Simulation summary

r2SCAN+U run on Ac2NiTcO6 (space group P2/c) finished: net magnetization = 0.00 μB per atom
r²SCAN run on B₂LuRu (space group Pnma) finished: formation enthalpy = -0.71 eV/atom
PBE run on Ni₂Si₂Tm (space group I4/mmm) finished: average volume per atom = 14.7 A^3/atom
r²SCAN run on Ru₂Si₃Y₃ (space group Cmcm) finished: density = 5.96 g/cc, formation energy with respect to competing phases = -7 meV atom⁻¹, E_coh = 5.78 eV/atom, electronic DOS g(EF) = 0.38 per eV per atom
r²SCAN run on IrSi₄Zr₄ (space group C2/m) finished: net magnetization = 0.00 μB per atom
r²SCAN run on Ba2Nb5O9 (space group P4/mmm) finished: net magnetization = 0.00 μB per atom
r2SCAN+rVV10 run on Br₂S₂TcTi (space group Imm2) finished: formation energy with respect to competing phases = 15 meV atom⁻¹
r²SCAN run on Tl2AgAuTe4 (space group I-4) finished: density = 7.26 g/cc, formation energy with respect to competing phases = 65 meV atom⁻¹, E_coh = 2.58 eV/atom, electronic DOS g(EF) = 0.029 per eV per atom
HSE06 run on Ga₂InOs (space group P4̄2₁m) finished: calculated minimum direct band gap = 1.24 eV
HSE06 run on KNa2Zn3P3 (space group P63/mmc) finished: calculated minimum direct band gap = 1.83 eV
r²SCAN run on F₄MoNa (space group P2/c) finished: density = 3.93 g/cc, E_coh = 4.43 eV/atom
r²SCAN run on CrCsTe₂ (space group R3m) finished: net magnetization = 0.00 μB per atom
PBE run on NaLiMnS2 (space group P3m1) finished: density = 2.61 g/cc, formation energy with respect to competing phases = 1 meV atom⁻¹, E_coh = 3.56 eV/atom
r²SCAN run on chalcopyrite CuGaS₂ finished: average volume per atom = 18.6 A^3/atom; vs measured: volume = 18.72 Å³/atom (diffraction)
r2SCAN+rVV10 run on As₅BiGe₂Si₂ (space group P3̄m1) finished: average volume per atom = 24.9 A^3/atom
PBE run on LuPt₄Si₂ (space group P4₂/mnm) finished: net magnetization = 0.00 μB per atom
a learned potential, on a structure that the potential relaxed and DFT didn't run on CrO₂ (space group Cmcm) finished: V_MLIP (MLIP-relaxed geometry, not DFT-relaxed) = 11.02 A^3/atom, MLFF formation energy E_form of the MLFF-optimised structure without DFT re-optimisation = -1.909 eV/atom, MLP-predicted formation energy with respect to competing phases for a structure relaxed by the MLP only, without DFT = 91 meV atom⁻¹; vs measured: CrO2 (P42/mnm): volume = 9.50 Å³/atom (diffraction), formation enthalpy = -596.6 kJ/mol, or -2.061 eV/atom (298 K)
r²SCAN run on Ba2AgBi (space group Fm-3m) finished: average volume per atom = 37.3 A^3/atom
r²SCAN run on HNi₄ (space group P4̄3m) finished: net magnetization = 0.47 μB per atom
r²SCAN run on Cr₅KN₄O₂ (space group P3̄m1) finished: formation enthalpy = -1.28 eV/atom
r²SCAN run on Fe₂LaO₆Sr (space group R3̄) finished: density = 6.18 g/cc, formation energy with respect to competing phases = -4 meV atom⁻¹, E_coh = 5.76 eV/atom
r2SCAN+rVV10 run on Ba₂Br₂O (space group Ibam) finished: calculated band gap = 3.45 eV
PET-MAD corrected by r2SCAN, by heating in classical dynamics run on BeO₆Si₂Zn (space group C2), temperature: 1200 finished: temperature of the first symmetry change of the time-averaged structure in molecular dynamics with a DFT-corrected potential = 112 K
r²SCAN run on La₃SiSn₂ (space group C2/m) finished: net magnetization = 0.00 μB per atom